According to rev-vdW-DF2, MoTiSe3Te [P21/m] (+1% uniaxial strain along [100]) has a volume of 22.3 Å³ per atom.
According to PBEsol, Sn2NbTiO6 [I4mm] has a volume of 12.9 Å³ per atom.
When AlAsO4 (P3121) is measured, the volume is 13.66 Å³/atom (diffraction). At the PET-OMAD-S (machine-learned potential) level, AlAsO4 [I-4] shows a volume of 16.5 Å³ per atom.
At the PBEsol level, AlIn3N4 [#215] shows a volume of 14.1 Å³ per atom.
At the r²SCAN+rVV10 level, GePb2C2 [#160] shows a volume of 18.8 Å³ per atom.
Experiment gives Ni2B (I4/mcm) a volume of 8.82 Å³/atom (diffraction). According to PET-OMat-S (machine-learned potential), Ni2B [#140] has a volume of 8.7 Å³ per atom.
At the PBEsol level, Al3Ga2InSb6 [#8] shows a volume of 29.9 Å³ per atom.
According to LDA, HgPbSSe [#160] has a volume of 30.2 Å³ per atom.
At the SevenNet-0 (machine-learned potential) level, PtCoMn [#107] (biaxial ε∥ = +1%, (100) plane) shows a volume of 13.2 Å³ per atom.
At the SevenNet-0 (machine-learned potential) level, LiSbHf2O6 [#121] (pressurized to 8 GPa) shows a volume of 12.5 Å³ per atom.
At the EAM (force field) level, Pt3FeCo4 [#139] (biaxial ε∥ = +2%, (001) plane) shows a volume of 12.3 Å³ per atom.
At the PBE level, Ni2CrMo [#123] (biaxial ε∥ = +1.2%, (001) plane) (remark: doubtful) shows a volume of 12.3 Å³ per atom.